cubic MnRuRhSb [F-43m] by DFT-r2SCAN → Mn 3d partial density of states at the Fermi level per eV per Mn atom 0.095, Ru 4d partial density of states at the Fermi level per eV per Ru atom 0.62, Rh 4d partial density of states at the Fermi level per eV per Rh atom 0.31, Sb 5s partial density of states at the Fermi level per eV per Sb atom 0.022, Sb 5p partial density of states at the Fermi level per eV per Sb atom 0.23
monoclinic La2Ru2Zn2C [C2/m] by DFT-r2SCAN → bare intraband plasma frequency ħω_p 3.37 eV, minimum principal-axis bare plasma energy ħω_p,min 2.56 eV, energy of the lowest plasmon mode 12.61 eV, solar energy absorption of an opaque layer 43 %, daylight transmittance of a 10 nm film 22 %, spectral extent of optical hyperbolicity 0.00 eV
tetragonal LaIrAl3 [I4mm] by DFT-r2SCAN → interband ε2 at 0.5 eV 69, interband ε2 at 0.75 eV 65, interband ε2 at 1 eV 40, interband ε2 at 1.25 eV 24, interband ε2 at 1.5 eV 22, interband ε2 at 2 eV 16
trigonal RbNiRhBr6 [P312] by DFT-HSE06 → maximum absolute site-projected moment within Ni spheres 1.65 μB
monoclinic Sr3AsP [P21/c] by r2SCAN+rVV10 → C44 22.0 GPa, C55 16.5 GPa, C66 20.8 GPa, C15 0.9 GPa, C25 -1.8 GPa, C35 -3.5 GPa
tetragonal Ba2RuZnN [P4/mmm] by r2SCAN+rVV10 → electron occupation of the 2p subshell per nitrogen atom 4.2, mean energy of the filled nitrogen 2p states measured from the Fermi level -3.94 eV
orthorhombic Li5ThP3 [Cmcm] by DFT-r2SCAN → average Bader charge of Li 0.86 e, average Bader charge of Th 2.05 e, average Bader charge of P -2.11 e
orthorhombic TmCd3 [Cmcm] by DFT-r2SCAN → average volume per atom 22.6 Å³ per atom [observed: volume = 22.60 Å³/atom (diffraction)]
hexagonal BaPt3Al2 [P6/mmm] by DFT-r2SCAN → interband ε2 at 0.5 eV 46, interband ε2 at 0.75 eV 60, interband ε2 at 1 eV 33, interband ε2 at 1.25 eV 28, interband ε2 at 1.5 eV 18, interband ε2 at 2 eV 10
cubic HfCo4Ag [F-43m] by r2SCAN + spin-orbit coupling → mL(Hf) with spins along the a direction -0.027 μB, mL(Co) with spins along the a direction 0.093 μB, mL(Ag) with spins along the a direction 0.003 μB
TiTaO4 [I41md] by r2SCAN+U shifted to the HSE06 gap → computed blueshift of the absorption onset from the bandgap 0.35 eV, direct absorption edge (α = 10 μm⁻¹) 2.99 eV, direct absorption coefficient at 589 nm 0.029 per μm, theoretical maximum power conversion efficiency of a 0.5 μm thick solar cell from direct absorption 12.6 %
tetragonal SrCaSe2 [P4/mmm] by r2SCAN+rVV10 → average Bader charge of Sr 1.49 e, average Bader charge of Ca 1.52 e, average Bader charge of Se -1.50 e
orthorhombic TiCoRhIr [Pmmm] by r2SCAN + spin-orbit coupling → MAE per unit volume 5.52 MJ/m³, magnetic anisotropy energy (MAE) 1.9 meV per magnetic atom
hexagonal Sr2Cu3Al6 [P-62m] by DFT-r2SCAN → electric field gradient Vzz at Sr -0.37 ×10²¹ V/m², EFG asymmetry parameter η at the Sr site 0.00, Sr quadrupolar coupling constant CQ (absolute value) 2.71 MHz, frequency of the uppermost Sr NQR line 0.452 MHz, electric field gradient Vzz at Cu -1.25 ×10²¹ V/m², EFG asymmetry parameter η at the Cu site 0.76
monoclinic K3Mg2PaS6 [C2/m] by DFT-r2SCAN → formation energy relative to the convex hull 12 meV per atom, E_coh 4.23 eV/atom, crystal density 3.39 g cm⁻³, formation energy per atom including spin-orbit coupling -1.725 eV/atom
Sc8RuBi2 [Immm] by DFT-r2SCAN → electron occupation of the 6p subshell per bismuth atom 3.9, mean energy of the filled bismuth 6p states measured from the Fermi level -3.65 eV